With HSE12s, we obtain for the Sn4ZnRh2(10-11) surface (R-3m) (3.7 Å film) a density of states N(E) averaged over approximately E_F ± 0.2 eV of 0.579 states/eV per atom.
With MACE-MPA-0 (machine-learned potential), we obtain for In2PdLa6 (P-62m) an average volume per atom of 31.8 Å³ per atom.
With r²SCAN, we obtain for a (110) thin film of PdPt8 (about 12 Å thick ({100} on the underlying cubic axes), with Ni for the outermost Pt) a magnetic moment per atom of 0.57 Bohr magnetons per atom.
Calculations on the VTi2N3(010) surface (P21/m) (4.4 Å film) with r²SCAN (remark: doubtful: it includes the strain energy of another functional's geometry) yield a specific surface energy of 2.90 J/m^2.
With GGA-PBEsol, we obtain for dibarium stannate (Ama2) an average volume per atom of 18.9 Å³ per atom. Experiment gives Ba2SnO4 (I4/mmm) a volume of 16.17 Å³/atom (diffraction).
Calculations on Cd on the Ag site (9-fold site) in Al6Ag4Ca (P-6m2) (1 in 12) with vdW-DF2 yield a density of states N(E) averaged over approximately E_F ± 0.4 eV of 0.365 states/eV per atom.
Calculations on V substituting for Pt in fluorite-type PtAl2 (Fm-3m) (1 in 8) with r²SCAN yield a lattice parameter a of 5.943 Å, a mean dopant–neighbour distance over the 8 closest atoms of 2.711 Å and a lattice volume change on a per-atom basis of 1.998 %.
Calculations on the (111) surface of antifluorite Mg2Ge (Fm-3m) (11.0 Å film) with GGA-PBEsol yield a specific surface energy of 0.65 J/m^2.